First-principles data

r2SCAN meta-GGA run on CaTiF6 (No. 225), uniaxial strain ∥ [110]: -1% finished: energy relative to the unstrained cell = 0.185 meV/atom, uniaxial stress, positive in tension = -0.337 GPa
BEEF-vdW run on Mg4Co (No. 87) finished: calculated band gap = 0.00 eV
N12 run on MnRu2Sn (No. 166), fixed MnRu2Ga cell finished: density of states within about 0.4 eV of the Fermi level = 0.616 states/eV per atom, largest spin moment on one atom = 2.844 μB [experiment: unstrained MnRu2Sn (Fm-3m): ordered moment 3.4 μB (for Mn, 15 K, neutron powder diffraction)]
GGA-PBEsol run on Sr4SnTe5 (No. 139) finished: formation energy = -1.44 eV per atom
HSE06 hybrid DFT run on Zn2SnGePAs3 (No. 1) finished: volume = 23.4 Å³ per atom
SevenNet-0+D3(BJ) (machine-learned potential) run on RbInSbH (No. 156) finished: lowest optical phonon at the zone centre (negative if imaginary) = 50.77 cm⁻¹
evGW0@r2SCAN run on Ca2PF (No. 59), +3% biaxial strain parallel to (001) finished: calculated band gap = 2.82 eV
OFR2 run on RhPtCuAl (No. 47) finished: volume = 13.2 Å³ per atom
HSE06 hybrid DFT run on Sr2PbO4 (No. 11) finished: mean electron effective mass = 0.52 electron masses
SevenNet-l3i5 (machine-learned potential) run on RbLiI2O6 (No. 6) finished: shear modulus (Hill average) = 7.22 GPa, Young's modulus (Hill average) = 17.35 GPa, Poisson's ratio (Hill average) = 0.203, longitudinal speed of sound in a polycrystal = 2.331 km/s, transverse speed of sound in a polycrystal = 1.423 km/s, elastic Debye temperature = 170.7 K
SevenNet-0 (machine-learned potential) run on kesterite-type MgCu2SnSe4 finished: shear modulus (Hill average) = 13.31 GPa, Young's modulus (Hill average) = 36.61 GPa, elastic constant C11 = 60.36 GPa, elastic constant C12 = 43.95 GPa, elastic constant C13 = 43.68 GPa, elastic constant C33 = 58.93 GPa
r2SCAN+SOC run on WTa (Fd-3m), on the lattice of WMo finished: density of states within about 0.2 eV of the Fermi level = 0.671 states/eV per atom
vdW-DF-cx run on WIr2Si2 (No. 164) finished: calculated band gap = 0.00 eV
sX-LDA run on ordered Hf0.25Zr0.75 (No. 25) (remark: doubtful) finished: mean Fermi velocity = 3.822 10⁵ m/s
GGA-PBEsol run on Li2AcBS4 (No. 121) finished: hole mass (harmonic mean over directions) = 0.733 m_e, shear modulus (Hill average) = 35.01 GPa, Young's modulus (Hill average) = 89.57 GPa, elastic constant C11 = 120.1 GPa, elastic constant C12 = 43.41 GPa, elastic constant C13 = 47.26 GPa
GGA-PBEsol run on RhNiZn2 (No. 123) finished: lowest optical phonon at the zone centre (negative if imaginary) = 82.76 cm⁻¹, resistivity from phonons at 300 K (in the basal plane) = 4.117 μΩ cm, resistivity from phonons at 300 K (along c) = 4.501 μΩ cm, electron-phonon coupling constant λ = 0.088, electrons' mean free path at 300 K = 33.87 nm
r2SCAN meta-GGA run on Gd5ScTeO12 (No. 1) finished: volume = 13.8 Å³ per atom
GGA-PBEsol run on ordered FeSn0.5Ge0.5 (No. 71) finished: density of states within about 0.4 eV of the Fermi level = 0.791 states/eV per atom
PET-MAD-S 1.6 (machine-learned potential) run on Ba6SeSTe4 (No. 12) finished: volume = 40.4 Å³ per atom
GGA-PBEsol run on rutile SnO2 (P42/mnm), at 5 GPa finished: lattice constant a = 4.724 Å, lattice constant c = 3.203 Å, density = 7.003 g/cm³, mean distance to the nearest neighbour = 2.043 Å, shortest distance from Sn to its first shell of neighbours = 2.043 Å, longest distance from Sn to its first shell of neighbours = 2.061 Å [experiment: SnO2 (cassiterite, P42/mnm) at ambient pressure: density 6.9 g/cm³ (average for mineral); SnO2 (rutile type, P42/mnm) at ambient pressure: a = 4.72, c = 3.16 Å]
DFT-LDA run on Nb3Co (No. 225) (remark: without LO-TO splitting) finished: highest zone-center phonon frequency = 247 cm⁻¹
TM run on TlS3Cl (R3m) finished: volume = 28.0 Å³ per atom
HSE06 hybrid DFT run on BaCuZnGa2 (No. 119), fixed BaAuZnGa2 cell finished: calculated band gap = 0.00 eV
GGA-PBEsol run on cubic BaMoO3, +3.6% biaxial strain in (001), no Poisson relaxation finished: lowest optical phonon at the zone centre (negative if imaginary) = 113.5 cm⁻¹
r2SCAN meta-GGA run on SrZnAl2O5 (No. 5) finished: mean distance from the Al site to its 3 nearest neighbours = 1.766 Å
r2SCAN meta-GGA run on β-PdCu, at 4 GPa finished: volume = 12.9 Å³ per atom [experiment: PdCu (Pm-3m) at ambient pressure: volume 13.34 Å³/atom (diffraction)]
HSE06+D3(BJ) run on Hf2SSe2Te (P3m1) finished: density of states within about 0.2 eV of the Fermi level = 0.140 states/eV per atom
r2SCAN meta-GGA run on ordered K0.5Li0.5O (No. 194) finished: lowest optical phonon at the zone centre (negative if imaginary) = -73.85 cm⁻¹, mean electronic relative permittivity = 2.594, long-wavelength refractive index (mean over directions) = 1.611, birefringence (extraordinary less ordinary index) = 0.157
OFR2 run on half-Heusler HfNiPb finished: volume = 19.1 Å³ per atom
HSE06+D3 run on InSiTe3 (No. 162), uniaxial ε_[1-100] = -2.4%, ε_⊥ = 0 finished: lowest optical phonon at the zone centre (negative if imaginary) = 34.45 cm⁻¹
GGA-PBEsol run on CsCuS (No. 63) finished: static dielectric constant = 6.3
r2SCAN meta-GGA run on L12 CrPd3 finished: volume = 14.8 Å³ per atom